DFT results

DFT (LDA) run on 4H-SiC, -0.75% (0001) biaxial strain finished: volume = 10 Å³ per atom [experiment: unstrained SiC (R3m): volume 10.35 Å³/atom (diffraction)]
DFT-PBE run on Au4V2O7 in P-3m1 finished: volume = 14 Å³ per atom